First-principles data

[MACE-MPA-0 (machine-learned potential)] V5MnNi4 (space group No. 123): volume per atom = 12.1 A^3/atom
[GFN1-xTB (tight binding)] GeSi11 (space group No. 157): volume per atom = 22.2 A^3/atom
[HSE] TaWNiAl5 (space group No. 25): volume per atom = 14.7 A^3/atom
[r²SCAN] NbMoCo8Al2 (space group No. 156) (remark: doubtful): volume per atom = 12.3 A^3/atom
[SevenNet-l3i5+D3(BJ) (machine-learned potential)] ordered Rb0.5K0.5HI2 (space group No. 97): volume per atom = 34.6 A^3/atom
[rigid-ion Morse (force field)] BaSr2Ti3O9 (space group No. 164), uniaxial strain ε = +0.8% along [11-20]: volume per atom = 12.4 A^3/atom
[MS1] ordered Ca0.5Sr0.5S0.5Te0.5 (space group No. 160): volume per atom = 30.5 A^3/atom
[PET-OMat-S (machine-learned potential)] Nb3Rh (space group Cmcm): volume per atom = 17.2 A^3/atom [measured: Nb3Rh (Pm-3n): volume 16.73 Å³/atom (diffraction)]
[rSCAN] β-Be3N2, (0001)-plane biaxial strain: +1.5%: volume per atom = 6.9 A^3/atom [measured: unstrained Be3N2 (Ia-3): volume 6.75 Å³/atom (diffraction)]
[PET-OMat-S (machine-learned potential)] Nb5Te4 (space group No. 87): volume per atom = 22.7 A^3/atom [measured: volume 21.63 Å³/atom (diffraction)]
[PET-OMat-S (machine-learned potential)] InBN2 (space group No. 156): volume per atom = 10.8 A^3/atom
[SevenNet-0 (machine-learned potential)] Sr2AlBiO6 (space group No. 87): volume per atom = 13.1 A^3/atom
[r²SCAN] LiPtNiGa (space group F-43m): volume per atom = 12.5 A^3/atom
[GGA-PBEsol] Hf5Tl2N3 (space group No. 166): volume per atom = 15.5 A^3/atom
[r2SCAN-L] WN (space group No. 194): volume per atom = 10.2 A^3/atom [measured: WN (P-6m2): volume 10.23 Å³/atom (diffraction)]
[PET-MAD-S 1.6 (machine-learned potential)] BaSF (space group No. 12): volume per atom = 22.7 A^3/atom [measured: volume 22.68 Å³/atom (293 K, diffraction)]
[r2SCAN+SOC] cubic perovskite SrTaO3 (space group No. 221): volume per atom = 13.1 A^3/atom
[r²SCAN] ordered Mg0.5Cd0.5S (space group No. 156), (10-10)-plane biaxial strain: +2%: volume per atom = 24.5 A^3/atom
[MACE-MPA-0 (machine-learned potential)] Cs3RbLi2BiAs (space group No. 156): volume per atom = 42.6 A^3/atom
[r²SCAN] MoCl3 (space group Pm-3m), at 1.5 GPa: volume per atom = 26.6 A^3/atom [measured: MoCl3 (C2/c) at ambient pressure: volume 22.32 Å³/atom (diffraction)]
[PET-OMat-S (machine-learned potential)] Y4Zn3Ga (space group R-3m), +3.6% uniaxial strain along [1-100]: volume per atom = 23.3 A^3/atom
[GGA-PBEsol] Hf2ZrGeO8 (space group No. 111): volume per atom = 10.5 A^3/atom
[PET-OMat-S (machine-learned potential)] ordered Sn0.4Ge0.6Se0.4Te0.6 (space group No. 44), uniaxial strain ε = +3% along [001]: volume per atom = 29.0 A^3/atom
[PBEsol+D3(BJ)] Ga3BP4 (space group No. 121): volume per atom = 17.5 A^3/atom
[PET-OMAD-S (machine-learned potential)] Sn3Si5 (space group Pmm2): volume per atom = 24.9 A^3/atom
[HSE06+D3(BJ)] TiSnS2Se2 (space group No. 8), uniaxial strain ε = -2.4% along [010]: volume per atom = 21.3 A^3/atom
[r²SCAN] ordered In0.4Ga0.6P0.8As0.2 (space group No. 8): volume per atom = 22.8 A^3/atom
[Stillinger-Weber (force field)] ordered ZnS0.5Se0.5 (space group No. 115): volume per atom = 21.5 A^3/atom
[r²SCAN] AgInGeS4 (space group No. 82): volume per atom = 24.7 A^3/atom
[r²SCAN] Zr2MnZn (space group No. 123), at a pressure of 2.5 GPa: volume per atom = 16.8 A^3/atom
[HSE] CsKOsO4 (space group No. 82): volume per atom = 26.6 A^3/atom
[GGA-PBEsol] ordered Sn0.4Ge0.6Se (space group No. 71), (001)-plane biaxial strain: -1.5%: volume per atom = 22.9 A^3/atom